| Crystal | Symmetry | Case | Functional | Mean atomic volume [A^3/atom] | expt. |
|---|---|---|---|---|---|
| Ge4Si3C | Cm | -2.4% biaxial strain in the (001) plane | PET-MAD-S 1.6 (machine-learned potential) | 18.1 | - |
| BiN4NbZn2 | Pm, monoclinic | -1.5% biaxial strain in the (010) plane | PET-OMAD-S (machine-learned potential) | 12.8 | - |
| GaSbSe2Te | C2/m, monoclinic | - | r2SCAN+D3(BJ) | 26.1 | - |
| AgCuHg | Imma, orthorhombic | - | PBEsol | 16.8 | - |
| Mg3Pt3SnZn | Pmm2, orthorhombic | - | PET-OMat-S (machine-learned potential) | 17.2 | - |
| AlGaMg3O6 | R3m, rhombohedral | +0.5% uniaxial strain along [0001] | MACE-MPA-0 (machine-learned potential) | 11.3 | - |
| ordered Sr0.5Ca0.5TaO3 | Imm2, orthorhombic | -3.6% biaxial strain in the (001) plane | PBEsol | 12.1 | - |
| Au3In3Zr2 | Amm2, orthorhombic | - | SevenNet-l3i5 (machine-learned potential) | 20.5 | - |
| YBa2Cu3O7 | Pmmm | - | MACE-MPA-0 (machine-learned potential) | 13.8 | volume 13.25 Å³/atom (diffraction) |
| AlN | - | - | SevenNet-0 (machine-learned potential) | 10.6 | volume 10.43 Å³/atom (diffraction) |
| HfWTi2Si4 | Pm | +3% biaxial strain in the (010) plane | PBE | 15.7 | - |
| Pb5Ge3O8 | Cm | - | rev-vdW-DF2 | 17.7 | - |
| InLi | Fd-3m, cubic | - | r2SCAN | 19.8 | volume 19.53 Å³/atom (diffraction) |
| ordered In0.25Ga0.75P0.25As0.75 | Pm, monoclinic | - | AM05 | 24.0 | - |
| PbTe2Zn | P-6m2, hexagonal | at 2 GPa | PBE+D3(BJ) | 32.9 | - |
| NiPd | P-6m2, hexagonal | +0.75% biaxial strain in the (10-10) plane | CHGNet 0.3.0 (machine-learned potential) | 13.5 | - |